{"compound": "orthorhombic Rh4CuAg4 intermetallic", "space_group": "Imm2", "method": "PBEsol", "volume [Å³/atom]": 15}
{"compound": "tetragonal ordered SnTe0.5Se0.5", "space_group": "P4/mmm", "method": "mBEEF", "volume [Å³/atom]": 29}
{"compound": "MgYRh2SnSi", "space_group": "C2/m", "method": "PBEsol", "volume [Å³/atom]": 18}
{"compound": "cubic Hf2CuGa intermetallic", "space_group": "Fm-3m", "method": "SevenNet-l3i5 (machine-learned potential)", "volume [Å³/atom]": 18}
{"compound": "rhombohedral vanadium tantalum niobium carbide VTa2NbC4", "space_group": "R-3m", "method": "PBEsol", "volume [Å³/atom]": 10}
{"compound": "orthorhombic ordered GaP0.2Sb0.8", "space_group": "Imm2", "method": "PBEsol", "volume [Å³/atom]": 27}
{"compound": "L-Mg2NF", "experiment": "volume = 11.00 Å³/atom (diffraction)", "method": "HSE06", "volume [Å³/atom]": 11}
{"compound": "delafossite GaAgO2", "space_group": "R-3m", "experiment": "GaAgO2 (Pna21): volume = 13.59 Å³/atom (293 K, diffraction)", "method": "SevenNet-0 (machine-learned potential)", "volume [Å³/atom]": 13}
{"compound": "LaPbO", "space_group": "P4/nmm", "method": "HISS", "volume [Å³/atom]": 24}
{"compound": "Co8N", "space_group": "Fm-3m", "method": "MACE-MPA-0 (machine-learned potential)", "volume [Å³/atom]": 10}
{"compound": "tetragonal beryllium mercury sulfide BeHg4S5", "space_group": "I-4", "method": "HSE06", "volume [Å³/atom]": 23}
{"compound": "rhombohedral La6RhCo intermetallic", "space_group": "R-3", "method": "SevenNet-0 (machine-learned potential)", "volume [Å³/atom]": 32}
{"compound": "monoclinic ordered GeS0.5Se0.5", "space_group": "P2_1/c", "method": "r²SCAN+rVV10", "volume [Å³/atom]": 22}
{"compound": "rhombohedral Cr3Fe intermetallic", "space_group": "R-3m", "method": "r2SCAN", "volume [Å³/atom]": 11}
{"compound": "Sc4PSeS2", "space_group": "Imma", "method": "PET-MAD-S 1.6 (machine-learned potential)", "volume [Å³/atom]": 19}
{"compound": "tetragonal Ni4Cu3Zn intermetallic", "space_group": "I4/mmm", "method": "PET-OMat-S (machine-learned potential)", "volume [Å³/atom]": 11}